Compound; Space group; Functional; Remark; Result; experiment
AgPd(IO3)3; P-1; r²SCAN; -; "lattice parameter a 7.385 Å; cell parameter along the b axis 8.078 Å; lattice constant c 8.519 Å; α 63.18 °; angle between the a and c axes 76.70 °; unit cell angle ∠(a, b) 82.74 °"; -
argyrodite-type Ag8SiS6; Pna21; optB86b-vdW; it relaxed far from the starting structure; "lattice parameter a 15.010 Å; cell parameter along the b axis 7.407 Å; lattice constant c 10.516 Å"; a = 15.058, b = 7.436, c = 10.541 Å (298 K, powder XRD, on the paper's own axes)